Simulation summary

[PBEsol] AgPd6AuSn4 (C2/m): theoretical band gap = 0.00 eV
[rev-vdW-DF2] intermetallic Ir3Pb (Pm-3m): lowest optical phonon at the zone centre (negative if imaginary) = 46.88 cm⁻¹
[PBE] intermetallic FeAg3 (Pm-3m), using the AlAg3 cell parameters: density of states within about 0.2 eV of the Fermi level = 1.440 states/eV per atom, mean Fermi velocity = 2.366 10⁵ m/s, spin polarisation near the Fermi level = -76.51 %, largest spin moment on one atom = 3.028 μB
[LDA] h-boron nitride, +0.8% [1-100] uniaxial strain: theoretical smallest direct gap = 3.369 eV; vs experiment: BN (hexagonal (layered), P63/mmc): smallest direct gap 6.42 eV (film, 300 K, photocurrent excitation spectroscopy)